Computed values

When MnFe2Ni (P3m1) is calculated with WC (remark: doubtful), the magnetic moment is 0.54 Bohr magnetons per atom.
When TaAs (I41md, #109) is calculated with GGA-PBE, the atomic volume is 17.8 A^3/atom.
When Y2GeSiO7 (Cm, #8) is calculated with WC, the directional harmonic mean hole mass ⟨1/mh*⟩⁻¹ is 2.866 m₀.
We ran GGA-PBE on PdP2 (C2/c) and found that its atomic volume is 17.2 A^3/atom.
When CoFePtNi9 (P4mm, #99) is calculated with GGA-PBE, the formation enthalpy is -0.05 eV atom⁻¹.
When La2Mn3Si2 (P21/c) is calculated with GGA-PBE, the magnetic moment is 0.39 Bohr magnetons per atom.
When Sn5SeTe4 (I4/mmm, #139) is calculated with MACE-MPA-0 (machine-learned potential) (remark: without LO-TO splitting), the highest phonon wavenumber at q = 0 (without LO–TO splitting) is 133 cm⁻¹.
When zinc-blende SiGe (F-43m, #216) is calculated with DFT-LDA, the atomic volume is 21.1 A^3/atom.
When Y2ScAlO6 (P-6m2) is calculated with rSCAN (remark: doubtful: it includes the strain energy of another functional's geometry), the formation enthalpy is -3.75 eV atom⁻¹.
We ran GGA-PBE on ScIn3O6 (P-3m1) (+0.8% uniaxial strain along [11-20]) and found that its average lateral strain is -0.314 %.
When CaSrHf2O6 (Pmm2, #25) is calculated with r²SCAN, the calculated minimum direct band gap is 4.628 eV.
When cubic BAs (F-43m, #216) ((001) plane strained biaxially by +1%) is calculated with GW (G0W0@PBE), the calculated bandgap energy is 1.59 eV. As measured, unstrained BAs (cubic (zinc blende), F-43m) has a band gap of 1.82 eV (single crystal, 300 K, UV-visible absorption).
When TiSi2O6 (C2, #5) (+1% [010] uniaxial strain) is calculated with MACE-MPA-0 (machine-learned potential), the atomic volume is 15.3 A^3/atom.
When SnGeO4 (Cmmm, #65) ((001) plane strained biaxially by +1%) is calculated with HSE03, the calculated minimum direct band gap is 2.496 eV.
When TaMo3S6Se2 (Pm, #6) is calculated with PBE+D3(BJ), the minimum first-shell distance around Ta is 2.433 Å and the maximum first-shell Ta–neighbour separation r_max is 2.564 Å.
When RuCo3 (Pm-3m, #221) is calculated with GGA-PBE, the atomic volume is 11.4 A^3/atom.
When Al3PAs2 (Imm2, #44) is calculated with GGA-PBEsol, the atomic volume is 22.0 A^3/atom.
We ran optB86b-vdW on W4Se5Te3 (P3m1, #156) and found that its calculated minimum direct band gap is 1.008 eV.
When InAl3N4 (P3m1, #156) ((0001) plane strained biaxially by +1%) is calculated with GGA-PBEsol, the atomic volume is 11.8 A^3/atom.
We ran GGA-PBE on HfTaAlC (P-3m1) (-2.4% uniaxial strain along [0001]) and found that its lattice constant a is 3.205 Å, its c-axis length is 13.81 Å, its volumetric mass density is 10.77 g/cm³, its mean distance to the closest neighbouring atom is 2.378 Å, its minimum first-shell distance around Al is 2.851 Å and its maximum first-shell Al–neighbour separation r_max is 3.205 Å.
When a two-dimensional (2D) nanosheet of TiSeTe is calculated with r²SCAN+D3(BJ)-ATM (remark: doubtful: differences from other cells or methods may come from unequal k-meshes, smearings or other settings), the average in-plane Young's modulus of the sheet is 54.25 N/m.
When MgZnCl4 (P-4m2, #115) is calculated with PET-MAD-S 1.6+D3(BJ) (machine-learned potential), the compression modulus is 19 GPa.
When fcc Ti is calculated with GFN1-xTB (tight binding), the polycrystalline shear modulus in the Voigt-Reuss-Hill approximation is 63.17 GPa, the Young's modulus (Voigt–Reuss–Hill average) is 166.8 GPa, the elastic stiffness c11 is 226.3 GPa, the elastic stiffness c12 is 119.5 GPa and the elastic stiffness c44 is 70.65 GPa. Experimentally, Ti (P63/mmc) has a Young's modulus of 120 GPa (typical value). Experimentally, Ti (α (hcp), P63/mmc) has a shear modulus of 45.6 GPa (293 K).
When CoIr2Si6 (I4/mmm) is calculated with PET-OMat-S (machine-learned potential), the elastic stiffness c44 is 42.15 GPa.
We ran PBE+D3(BJ) on Sr2Ga3Al5 (P2, #3) and found that its calculated bandgap energy is 0.00 eV.
When Sn2OH2 (C2/m, #12) ((010) plane strained biaxially by -1.5%) is calculated with rev-vdW-DF2, the calculated minimum direct band gap is 0.331 eV.
We ran PET-OMat-S (machine-learned potential) on Li2TaNbO6 (C2/m) (+1.2% uniaxial strain along [100]) and found that its atomic volume is 12.9 A^3/atom.
When Sm3CoGaS7 (P63) is calculated with GGA-PBE, the lattice constant a is 9.702 Å and the c-axis length is 6.223 Å. When it is measured, a = 9.728 Å (powder XRD).
When L12 TiPt3 (Pm-3m, #221) ((001) in-plane biaxial strain of +2.4%, no out-of-plane cell relaxation) is calculated with MACE-MPA-0 (machine-learned potential), the lowest zone-center optical phonon frequency (negative if imaginary) is 99.27 cm⁻¹.
When a two-dimensional (2D) nanosheet of ZrTe2 (both in-plane lattice constants changed by +6%) is calculated with GGA-PBEsol (remark: without LO-TO splitting), the highest phonon wavenumber at q = 0 (without LO–TO splitting) is 193 cm⁻¹.
We ran r²SCAN+rVV10 on AgSb2GaSe5 (P3m1, #156) and found that its density of states within about 0.2 eV of the Fermi energy is 0.212 states/eV per atom.
When Li2VSe2 (P-4m2, #115) (shear strain of +6.75% between the [001] and [100] directions) is calculated with SevenNet-l3i5 (machine-learned potential), the E_strain is 3.830 meV/atom and the shearing stress is 0.871 GPa.